Calculated properties

| formula | space group | theory | volume per atom [Å^3/atom] | experimental value |
|---|---|---|---|---|
| HfTiSi2O8 | P3 | MACE-MPA-0 (machine-learned potential) | 20.6 | - |
| InKSe<sub>2</sub> | No. 122 | PET-OMAD-S (machine-learned potential) | 32.1 | InKSe2 (C2/c): volume = 31.17 Å³/atom (diffraction) |